| compound | space group | system | functional | result | observed |
|---|---|---|---|---|---|
| VCoNiSi | I-4m2 | at 16 GPa | DFT (PBEsol) | Fermi velocity averaged over the Fermi surface 1.985 10⁵ m/s | - |
| In3Ga2As5 | R3m | +1.6% biaxial strain in the (11-20) plane | DFT (PBEsol) | energy difference ΔE with respect to the unstrained lattice 4.626 meV per atom; half-trace of the in-plane stress tensor (compression negative) 1.824 GPa | - |
| TiBiFe2O6 | R3 | - | CHGNet 0.3.0 (machine-learned potential) | lowest ω_opt(Γ) (< 0 if imaginary) 86.93 1/cm | - |
| Au2Ga | P6_3/mmc | - | DFT (PBEsol) | cell volume per atom 17 Å3/atom | Au2Ga (Cmc21): volume 16.81 Å³/atom (diffraction) |